Simulation summary

NdCoCu4In (space group Pnma) by DFT (PBE) → volume 15.9 Å³/atom
CoFe (space group R-3m) by r2SCAN meta-GGA (remark: doubtful: it includes the strain energy of another functional's geometry) → formation energy per atom 0.03 eV/atom
MgCu2HfO4 (space group P-6m2) by MS2 (remark: doubtful: it includes the strain energy of another functional's geometry) → formation energy per atom -1.77 eV/atom
TaMo3 (space group P4/mmm) by DFT (PBEsol) (remark: doubtful) → Drude plasma frequency for light polarized along c 7.803 eV
rutile GeO2 by DFT (PBE) (remark: without LO-TO splitting) → top zone-centre optical mode 786 1/cm [expt.: highest zone-centre phonon 873 cm⁻¹ (rutile-type, 300 K, micro-Raman spectroscopy)]
CSn3 (space group P-4m2) by DFT (PBE) → mean density of states in a window of roughly ±0.2 eV centred on E_F 0.397 states/eV per atom, Fermi-surface average of v_F 7.625 10⁵ m/s
delta-TiN by rev-vdW-DF2 → volume 9.5 Å³/atom [expt.: volume 9.51 Å³/atom (diffraction)]
Sc4AlN5 (space group R-3m) by DFT (PBE) (remark: doubtful: it includes the strain energy of another functional's geometry) → formation energy per atom -1.80 eV/atom